compound; symmetry; lab value; method; atomic volume [Å³/atom]
Ga2AgAs; P3; -; r2SCAN+rVV10; 19.9
NbRuGaO6; P2_1; -; DFT (r2SCAN); 10.8
Bi4In3HgLi; P-43m; -; r2SCAN+rVV10; 34.2
AlIrMn2; P1; -; DFT (r2SCAN); 14.6
SnCu2PS4F; P2_1/c; -; r2SCAN+rVV10; 18.9
TaGa2Cu2Se5; P1; -; r2SCAN+rVV10; 21.4
Lu3O4; P-1; -; r2SCAN+rVV10; 14.7
tin selenide; P2_13; SnSe (Fm-3m): volume 27.27 Å³/atom (diffraction); vdW-DF3-opt2; 28.8